Simulation summary

Within DFT (r2SCAN), orthorhombic TlCu2FeS3 [Pma2] is found to have a maximum local magnetic moment of 3.14 Bohr magnetons, a Js of 0.00 T and an energy by which FM order is favored over the best competing order of -368 meV per magnetic atom.

rhombohedral La2Pt3Zn14 [R-3m] was studied in DFT (r2SCAN), where its net spin moment equals 0.00 μB/atom.

Within DFT-PBE, monoclinic LiSr2Be2N3 [C2/c] is found to have an atomic volume of 13.8 Å3/atom.

Within hybrid DFT (HSE06), chalcopyrite magnesium silicon arsenide is found to have a calculated energy band gap of 1.82 eV. In experiments on it, the band gap is 1.83 eV.

rhombohedral LaTb3O6 [R3] was studied in DFT (r2SCAN), where its atomic volume equals 15.4 Å3/atom.

half-Heusler LiMgSb was studied in DFT (r2SCAN), where its calculated energy band gap equals 1.32 eV.

orthorhombic KCrI3 [Pnma] was studied in DFT-PBE, where its mass density equals 4.35 g/cm^3, its decomposition energy ΔEd (compound minus competing phases) equals 91 meV per atom, its cohesive energy (E_coh) equals 2.53 eV per atom and its N(EF) equals 0.23 per eV per atom.

Within r²SCAN+rVV10, antiperovskite Yb3PbO is found to have a net spin moment of 0.00 μB/atom.

orthorhombic MnFeBr4 [P21212] was studied in r²SCAN+U+rVV10, where its maximum local magnetic moment equals 4.53 Bohr magnetons, its Js equals 0.00 T and its energy by which FM order is favored over the best competing order equals -32 meV per magnetic atom.

Within DFT (r2SCAN), Ba4Cu2ZnMoO10 [Fmm2] (remark: the magnetic order is undecided) is found to have a maximum local magnetic moment of 0.23 Bohr magnetons, a Js of 0.03 T, an abs(P(EF)) of 67 % and an energy by which FM order is favored over the best competing order of 0.0 meV per magnetic atom.

Pt5Bi4Te2 [P-3m1] (no spin) was studied in r²SCAN+rVV10, where its formation energy equals -0.28 eV per atom.

orthorhombic silicon diphosphide (SiP2) [Pmc21] was studied in r²SCAN+rVV10, where its formation energy equals -0.14 eV per atom.